Simulation summary

r²SCAN+rVV10 predicts that gold monosulfide [C2/m] has a cell volume per atom of 21.2 Å3/atom.
r2SCAN meta-GGA gives La12Ni6Si [Im-3] a cell volume per atom of 27.4 Å3/atom.
r2SCAN meta-GGA predicts that ErRhSn [P-62m] has a cell volume per atom of 20.4 Å3/atom. In the lab, it shows a volume of 20.32 Å³/atom (diffraction).
r²SCAN+rVV10 predicts that Ag2ZnGeTe4 [I-42m] has a cell volume per atom of 30.1 Å3/atom.
r2SCAN meta-GGA predicts that BaAg2In [P63/mmc] has a cell volume per atom of 28.9 Å3/atom.
r2SCAN meta-GGA predicts that Mg5Zn3 [I4/mmm] has a cell volume per atom of 18.6 Å3/atom.
r2SCAN meta-GGA predicts that Sr2Ni9Ga [Cmmm] has a cell volume per atom of 14.4 Å3/atom.
r2SCAN meta-GGA gives Ag3In2Ga2 [C2/m] a cell volume per atom of 20.1 Å3/atom.